ordered Hg0.5Zn0.5Te0.25Se0.75 (Fmm2) | PET-OMat-S (machine-learned potential) | volume per atom 28.5 Å³ per atom
SiC (silicon carbide) (P63mc) | Vashishta (force field) | volume per atom 10.3 Å³ per atom; vs lab value: SiC (27-layer polytype, R3m): volume = 10.34 Å³/atom (diffraction)
WC-type chromium monocarbide | MACE-MPA-0 (machine-learned potential) (remark: without LO-TO splitting) | highest-frequency Γ mode without LO–TO splitting 411 cm-1
ordered Sn0.5Si0.5O2 (Cc), -1.5% uniaxial strain along [100] | r2SCAN | m_e* 0.75 m0